| Crystal | Symmetry | Case | Theory | Remark | Average volume per atom [A^3/atom] | lab value |
|---|---|---|---|---|---|---|
| InGa3SeS3 | P3m1 | -0.8% biaxial strain in the (0001) plane | PBE+D3(BJ) | - | 23 | - |
| AlIn<sub>2</sub>Sc<sub>3</sub>N<sub>6</sub> | C2/m | +3% biaxial strain in the (001) plane | PET-OMat-S (machine-learned potential) | - | 12 | - |
| WTiO<sub>4</sub> | I-4m2 | -1.5% biaxial strain in the (001) plane | DFT-r2SCAN | - | 11 | - |
| tantalum trialuminide | Cmmm | - | DFT-r2SCAN | - | 16 | TaAl3 (I4/mmm): volume 15.75 Å³/atom (293 K, diffraction) |
| nickel orthosilicate | Fd-3m | +2.4% biaxial strain in the (111) plane | MACE-MPA-0 (machine-learned potential) | - | 10 | unstrained Ni2SiO4 (Fd-3m): volume 9.30 Å³/atom (296 K, diffraction) |
| Zr3SiO8 | P-43m | +1.2% uniaxial strain along [110] | rigid-ion Morse (force field) | - | 11 | - |
| Ti3Co3Ge2Si | P-62m | -0.5% biaxial strain in the (0001) plane | MACE-MPA-0 (machine-learned potential) | - | 13 | - |
| hexagonal indium nitride | - | -0.75% biaxial strain in the (10-10) plane | GFN1-xTB (tight binding) | - | 17 | unstrained InN (P63mc): volume 15.39 Å³/atom (diffraction) |
| WMoS3Te | P3m1 | - | PET-OMat-S+D3(BJ) (machine-learned potential) | - | 19 | - |
| Al<sub>2</sub>BiLaO<sub>6</sub> | P3m1 | at 2.5 GPa | DFT-PBE | - | 13 | - |
| Al3InP4 | P-43m | -0.5% biaxial strain in the (001) plane | PBE+D3 | - | 22 | - |
| HgMgHF3 | Cmcm | - | DFT-PBEsol | - | 13 | - |
| ReSnS<sub>3</sub>Se | P3m1 | +2.4% uniaxial strain along [0001] | PBE+D3(BJ) | - | 21 | - |
| monoclinic ZrO2 | P21/c | +1.5% biaxial strain in the (001) plane | DFT-PBE | - | 12 | unstrained ZrO2 (P21/c): volume 11.88 Å³/atom (diffraction) |
| ordered Ge<sub>0.25</sub>Si<sub>0.75</sub> | Pmm2 | at 3 GPa | PET-OMAD-S (machine-learned potential) | - | 20 | - |
| NbTaK<sub>2</sub>O<sub>6</sub> | Amm2 | +1.5% biaxial strain in the (001) plane | PET-MAD-S 1.6 (machine-learned potential) | - | 13 | - |
| Ta2CuAl | Pmmm | - | PET-OMat-S (machine-learned potential) | - | 16 | - |
| Al<sub>2</sub>GaPAs<sub>2</sub> | Imm2 | - | GFN1-xTB (tight binding) | - | 22 | - |
| AuMn | Pm-3m | - | AM05 | - | 15 | - |
| Hg4SSe3 | Pm | - | PET-MAD-S 1.6+D3(BJ) (machine-learned potential) | - | 28 | - |
| Al<sub>2</sub>Co | P-3m1 | spins ferromagnetic | DFT-r2SCAN | doubtful | 13 | - |
| VSbS<sub>3</sub> | P3m1 | - | rev-vdW-DF2 | - | 23 | - |
| SnSeTe | P3m1 | - | PBE+D3(BJ) | - | 27 | - |
| lead sulfide | Cmcm | - | DFT (LDA) | - | 24 | PbS (Fm-3m): volume 25.98 Å³/atom (200 K, diffraction) |
| ordered Mg<sub>0.5</sub>Zn<sub>0.5</sub>O | P3m1 | +1.5% biaxial strain in the (0001) plane | DFT (LDA) | - | 11 | - |
| PtPdCo2 | C2/m | - | DFT-PBE | - | 14 | - |
| titanium monosilicide | Cmmm | +2.25% biaxial strain in the (001) plane | DFT-PBEsol | - | 14 | - |
| ordered Ge<sub>0.75</sub>Si<sub>0.25</sub> | Pmn2<sub>1</sub> | -0.75% uniaxial strain along [001] | MACE-MPA-0 (machine-learned potential) | - | 23 | - |
| ZrMgLi<sub>2</sub>O<sub>4</sub> | I-4m2 | +1.6% uniaxial strain along [001] | optB86b-vdW | - | 10 | - |
| In<sub>3</sub>ScO<sub>6</sub> | P-3m1 | - | DFT-PBEsol | - | 13 | - |
| zinc phosphide | Pn-3m | - | PBE+D3 | - | 18 | Zn3P2 (P42/nmc): volume 18.59 Å³/atom (diffraction) |
| Zn<sub>7</sub>SSe<sub>6</sub> | Imm2 | -1.2% uniaxial strain along [100] | PET-OMAD-S (machine-learned potential) | - | 22 | - |